First-principles data

Calculations on Ca3ZrSi2O9 (P21/c, No. 14) with r2SCAN+D4 yield a volume per atom of 12.9 Å³/atom. In the lab, it shows a volume of 13.05 Å³/atom (diffraction). With PET-OMATPES (a learned potential that was trained on r2SCAN), at its own relaxed structure and not DFT's, we obtain for ThO2 (Fm-3m) a volume per atom of 14.6 Å³/atom. In experiments on ThO2 (Fm-3m), the volume is 14.63 Å³/atom (diffraction). Calculations on anglesite (PbSO4) (Pnma) with PBE+D3 (remark: D3 may have made this false) yield a volume per atom of 13.8 Å³/atom. With r2SCAN+D3, we obtain for chalcopyrite MnGeP2 (remark: D3 may have made this false) a volume per atom of 20.2 Å³/atom. With BEEF-vdW, we obtain for NaFeO2 (Pna21, No. 33) a volume per atom of 14.0 Å³/atom. As measured, it has a volume of 13.60 Å³/atom (diffraction). With LDA, we obtain for Tl-2212 (Tl2Ba2CaCu2O8) a volume per atom of 13.9 Å³/atom. Measurements on Tl2Ba2CaCu2O8 (I4/mmm) find a volume of 14.52 Å³/atom (diffraction). Calculations on β-GaS (P63/mmc) with HSE yield a volume per atom of 24.2 Å³/atom. As measured, GaS (P63/mmc) has a volume of 21.57 Å³/atom (diffraction). Calculations on Na2Be4(B2O5)(BO3)2 (P1, No. 1) with revPBE+D3 yield a volume per atom of 9.6 Å³/atom. With rev-vdW-DF2, we obtain for RuIn3 (P42/mnm) a volume per atom of 22.6 Å³/atom. With revPBE, we obtain for K3CdB5O10 (P21/c, No. 14) (remark: it relaxed far from the starting structure) a volume per atom of 15.8 Å³/atom. Measurements on K3CdB5O10 (P21/c) find a volume of 13.75 Å³/atom (296 K, diffraction). Calculations on KAg2SbS4 (I-42m) with GGA-PBE yield a volume per atom of 26.6 Å³/atom. When KAg2SbS4 (I-42m) is measured, the volume is 25.01 Å³/atom (diffraction). Calculations on CdCl2-type CoCl2 with PBE0 yield a volume per atom of 24.4 Å³/atom. In the lab, CoCl2 (R-3m) shows a volume of 21.09 Å³/atom (diffraction).